r2SCAN-L predicts that Y6C2NO3 (#12) (under 2 GPa pressure) has a near-Fermi-level density of states (DOS, window half-width ≈ 0.4 eV) of 0.138 states/eV per atom.
LAK gives Na2AgAuTe2 (#187) an enthalpy of formation of -0.61 eV per atom.
PET-MAD-S 1.6 (machine-learned potential) gives In4Al2N5As (#156) a minimum optical phonon frequency ω_min at the Γ point (imaginary modes negative) of 41.68 cm-1.
Measurements on NiGe (Pnma) find a volume of 13.40 Å³/atom (diffraction). LDA predicts that NiGe (Pmmn) has an average volume per atom of 12.5 A^3/atom.
As measured, unstrained GaN (P63mc) has a band gap of 3.4 eV (bulk). GGA-PBEsol gives wurtzite GaN (P63mc) (-2.4% uniaxial strain along [1-100]) a calculated E_g^dir of 1.833 eV.
rVV10 predicts that TiTe2S (#11) has a near-Fermi-level density of states (DOS, window half-width ≈ 0.4 eV) of 0.296 states/eV per atom, a maximum phonon frequency at Γ (simulation cell) of 313.6 cm-1 and an energy of mixing ΔE_mix (reference states: TiS3 and TiTe3, both in space group P21/m) of 8.148 meV per atom.
PET-OMAD-S (machine-learned potential) predicts that AgCdI3 (#12) has an incompressibility of 14 GPa.
r2SCAN+D3(BJ) predicts that Fr2Cs2CuBr3 (#65) has an ε_∞ (isotropic average) of 2.966 and a directionally averaged long-wavelength refractive index of 1.722.
r²SCAN predicts that GaAl3As2BiSb (#8) has a D_calc of 4.934 g cm⁻³, a ⟨d_NN⟩ of 2.526 Å, a cell length a of 14.03 Å, a length of lattice vector b of 4.214 Å, a cell parameter along the c axis of 7.296 Å and a conventional unit cell angle β of 99.98 degrees.
GGA-PBEsol gives Ag2HgSiS2Se2 (#42) (remark: without LO-TO splitting) a highest optical phonon frequency at Γ of 465 cm-1.
MS0 predicts that MoSe3 (P6322) has a near-Fermi-level density of states (DOS, window half-width ≈ 0.2 eV) of 0.657 states/eV per atom.
r2SCAN+SOC gives Mg4IrPdGe2 (#187) an average volume per atom of 17.5 A^3/atom.
r2SCAN+rVV10 gives Ga2GeSb2Te7 (P-3m1) a calculated energy band gap of 0.00 eV.
PET-OMat-S (machine-learned potential) gives InAl3P3As (P3m1) an average volume per atom of 22.8 A^3/atom.
HSE gives W2Al (#139) (remark: doubtful: the average over energy may be far from the value at the Fermi level itself, and can even change the other way) a near-Fermi-level density of states (DOS, window half-width ≈ 0.4 eV) of 0.507 states/eV per atom.
r²SCAN gives Zn2HgAsI3 (#6) a D_calc of 5.358 g cm⁻³, a ⟨d_NN⟩ of 2.549 Å, a cell length a of 7.160 Å, a length of lattice vector b of 4.473 Å, a cell parameter along the c axis of 7.616 Å and a conventional unit cell angle β of 90.57 degrees.
r²SCAN predicts that MgCdO2 (#160) (under 2 GPa pressure) has a minimum optical phonon frequency ω_min at the Γ point (imaginary modes negative) of 83.67 cm-1.
r2SCAN+rVV10 gives LiH4WNS4 (#82) (remark: doubtful: it includes the strain energy of another functional's geometry) an enthalpy of formation of -0.66 eV per atom.
r2SCAN+rVV10 predicts that Ta4W (#166) has a calculated energy band gap of 0.00 eV.
PET-MAD-S 1.6 (machine-learned potential) gives In2AlNAs2 (#156) (fixed In2AlNSb2 cell) a minimum optical phonon frequency ω_min at the Γ point (imaginary modes negative) of 45.50 cm-1.
PET-OMat-S (machine-learned potential) predicts that Rb2WOCl5 (#107) (remark: without LO-TO splitting) has a highest optical phonon frequency at Γ of 875 cm-1.
GGA-PBEsol gives CaMgSn2O6 (#44) an incompressibility of 164 GPa.
HSE predicts that Sr2NbO4 (#139) has a near-Fermi-level density of states (DOS, window half-width ≈ 0.2 eV) of 0.285 states/eV per atom, a Voigt–Reuss–Hill shear modulus of 60.65 GPa, an E_VRH of 158.4 GPa, a C11 of 254.5 GPa, a C12 of 46.57 GPa and a C13 of 96.22 GPa.
HSE predicts that Mg2CdHgS2Se2 (#25) (+3% (010) biaxial strain) has a calculated energy band gap of 1.98 eV.
PET-OMat-S (machine-learned potential) gives BaIrTe (#187) (remark: without LO-TO splitting) a highest optical phonon frequency at Γ of 172 cm-1.
r²SCAN gives Y2Al (#140) (fixed Y2Ga cell) a ⟨d_NN⟩ of 3.094 Å and an average nearest-neighbor distance at the 10-coordinate Al site of 3.115 Å.
DD-RSH-CAM predicts that ZrSnPtS6 (#156) ([11-20], [1-100] shear strain component = +1.5%) has a calculated energy band gap of 1.30 eV.
r²SCAN gives K3RbZnAs2 (R3m) a D_calc of 2.643 g cm⁻³, a ⟨d_NN⟩ of 2.923 Å, a cell length a of 5.829 Å, a cell parameter along the c axis of 26.78 Å and an average nearest-neighbor distance at the 2-coordinate Zn site of 2.288 Å.
GGA-PBEsol predicts that Mg4P6As12S (#217) (remark: without LO-TO splitting) has a highest optical phonon frequency at Γ of 413 cm-1.
r²SCAN predicts that AuSnSb (#156) (under 3 GPa pressure) (remark: without LO-TO splitting) has a highest optical phonon frequency at Γ of 131 cm-1.
MACE-MPA-0 (machine-learned potential) gives TaTiN (#129) (remark: without LO-TO splitting) a highest optical phonon frequency at Γ of 474 cm-1.
HSE gives Zr3AgZn2 (#123) (+1.6% (001) biaxial strain) a near-Fermi-level density of states (DOS, window half-width ≈ 0.2 eV) of 0.570 states/eV per atom, a strain energy per atom of 2.954 meV per atom and a mean biaxial stress (tension positive) of 1.211 GPa.